Task: estimate the DFT-r2SCAN result for Nb3GeO6 (space group P6322) (-0.8% biaxial strain in the (0001) plane).
Answer: a 5.045 angstrom, unit-cell parameter c 11.80 angstrom, density ρ 5.711 g/cm³, average distance from each atom to its closest neighbor 2.114 angstrom, min. O–1NN distance 2.085 angstrom and longest O bond length in the first coordination shell 2.512 angstrom

Task: estimate the r2SCAN+D3(BJ) result for C26H8Br2F14N2O4 (space group P-1, no. 2) (remark: doubtful).
Answer: hole eff. mass (directional harmonic avg.) 4.446 m_0

Q: What does DFT (LDA) give for C20H16 (space group P-1, no. 2) (remark: doubtful)?
A: The hole eff. mass (directional harmonic avg.) is 3.244 m_0.

Q: What does DFT-r2SCAN give for Fe7Al (space group Fm-3m, no. 225)?
A: The net magnetic moment μ is 2.34 μB per atom.

Task: estimate the DFT-PBEsol result for Ti2WPt3 (space group P3m1) (at 6 GPa).
Answer: a 2.771 angstrom, unit-cell parameter c 13.43 angstrom, density ρ 16.07 g/cm³, average distance from each atom to its closest neighbor 2.683 angstrom, min. Ti–1NN distance 2.648 angstrom and longest Ti bond length in the first coordination shell 2.844 angstrom

Task: estimate the vdW-DF-C09 result for Y6CP2S3 (space group C2/m, no. 12) (remark: doubtful: it includes the strain energy of another functional's geometry).
Answer: formation energy per atom -1.92 eV/atom

Q: What does DFT-PBEsol give for MnNi10 (space group C2/m) (+1.2% uniaxial strain along [010])?
A: The average DOS within approximately ±0.4 eV of the Fermi level is 1.439 states/eV per atom, the near-EF spin polarization is -39.90 %, the maximum local spin moment is 3.043 μB, the total energy per atom referenced to zero strain is 0.793 meV per atom and the σ_uniaxial (tensile > 0) is 2.115 GPa.

Q: What does DFT-HSE06 give for Sc3As2Se (space group P-3m1) (+1.5% uniaxial strain along [11-20])?
A: The average DOS within approximately ±0.2 eV of the Fermi level is 0.230 states/eV per atom.

Q: What does PBE0 give for BaMgAg2V2O8 (space group P-3, no. 147) (-1.6% axial strain in the [0001] direction)?
A: The calculated E_gap is 5.14 eV.

Q: What does DFT-PBEsol give for Ta3V7FeAl (space group P3m1, no. 156) (using the Ta3Mn7FeAl cell parameters)?
A: The average DOS within approximately ±0.4 eV of the Fermi level is 0.873 states/eV per atom.

Task: estimate the evGW0@r2SCAN result for hafnium germanate (space group I-4m2, no. 119) (using the TiGeO4 cell parameters).
Answer: calculated minimum direct band gap 7.253 eV

Q: What does DFT-HSE06 give for MgAg6Al (space group P4/mmm, no. 123)?
A: The average DOS within approximately ±0.2 eV of the Fermi level is 0.267 states/eV per atom.

Q: What does RPA@r2SCAN give for PdCu2Si (space group Amm2, no. 38)?
A: The formation energy per atom is -0.19 eV/atom.

Q: What does DFT-PBEsol give for V3B4 (space group Immm) (-1.5% uniaxial strain along [001])?
A: The average volume per atom is 8.3 A^3/atom.
When unstrained V3B4 (Immm) is measured, the volume is 8.52 Å³/atom (diffraction).

Task: estimate the GAM result for Sr6SbP5 (space group P31m, no. 157) (using the Ca6SbP5 cell parameters).
Answer: electron effective mass 0.37 m_0

Q: What does DFT-r2SCAN give for La2TiZnAs2O2 (space group P-4m2, no. 115) (-0.75% axial strain in the [100] direction)?
A: The unit-cell parameter c is 9.263 angstrom, the density ρ is 6.194 g/cm³, the average distance from each atom to its closest neighbor is 2.462 angstrom, the min. As–1NN distance is 2.555 angstrom, the longest As bond length in the first coordination shell is 2.565 angstrom and the mean lateral strain ε_lat is 0.215 %.

Q: What does vdW-DF2 give for NaAlSiSe4 (space group I-4, no. 82)?
A: The electron effective mass is 0.30 m_0.

Q: What does MACE-MPA-0 (machine-learned potential) give for barium lithium orthosilicate (space group I-42m, no. 121)?
A: The G_VRH is 38.11 GPa, the Hill-averaged Young's modulus is 98.71 GPa, the elastic modulus C11 is 136.5 GPa, the elastic modulus C12 is 67.42 GPa, the elastic modulus C13 is 51.56 GPa and the elastic modulus C33 is 115.1 GPa.

Task: estimate the DFT-r2SCAN result for VS2H (space group R3m) (+1% uniaxial strain along [1-100]) (remark: doubtful).
Answer: electron effective mass 0.98 m_0

Q: What does DFT-r2SCAN give for YFe2Ge2 (space group I4/mmm, no. 139) (biaxial ε∥ = +1.5%, (001) plane) (remark: doubtful: it relaxed to a cell whose proportions differ from the given one's by over 8%)?
A: The average volume per atom is 17.1 A^3/atom.

Q: What does RS-DDH give for SeOH2 (space group Pca21) (at 3 GPa)?
A: The calculated E_gap is 3.58 eV.

Task: estimate the DFT-HSE06 result for Pb2MoWO8 (space group I-4, no. 82).
Answer: average volume per atom 15.2 A^3/atom

Task: estimate the DFT-r2SCAN result for Ru7Ag (space group Fmm2, no. 42) (remark: doubtful: it includes the strain energy of another functional's geometry).
Answer: formation energy per atom 0.29 eV/atom

Q: What does DFT (LDA) give for K2SI3Br3 (space group Fmm2, no. 42) (biaxial ε∥ = +0.8%, (001) plane)?
A: The total energy per atom referenced to zero strain is 0.380 meV per atom and the average in-plane normal stress (+ tensile, − compressive) is 0.239 GPa.

Task: estimate the DFT-r2SCAN result for In2SbAs (space group P-6m2, no. 187) (at 4 GPa).
Answer: average volume per atom 24.5 A^3/atom

Q: What does HSE06+BSE give for Lu2ScCuO6 (space group P-1, no. 2) (remark: doubtful)?
A: The binding energy of the lowest zero-momentum exciton is 0.961 eV.

Q: What does DFT-HSE06 give for NbWMo4 (space group Cmmm, no. 65)?
A: The average volume per atom is 15.8 A^3/atom.

Q: What does rigid-ion Morse (force field) give for anatase-type zirconium oxide (space group I41/amd, no. 141)?
A: The total-energy difference E − E_Pbcn is 96.58 meV per atom.

Q: What does DFT-r2SCAN give for InGa3PSb3 (space group Amm2, no. 38) (remark: doubtful: the gap is so narrow that the bands may be inverted)?
A: The hole eff. mass (directional harmonic avg.) is 0.071 m_0.

Q: What does AM05 give for NiCu2Al4 (space group Cmmm, no. 65)?
A: The average DOS within approximately ±0.2 eV of the Fermi level is 0.194 states/eV per atom.

Q: What does WC give for Mg2HfGeO6 (space group R3) (+1.2% uniaxial strain along [0001])?
A: The hole eff. mass (directional harmonic avg.) is 1.581 m_0.

Q: What does DFT-PBEsol give for Cd3Zn2Se3Te2 (space group Cm, no. 8)?
A: The calculated minimum direct band gap is 0.416 eV.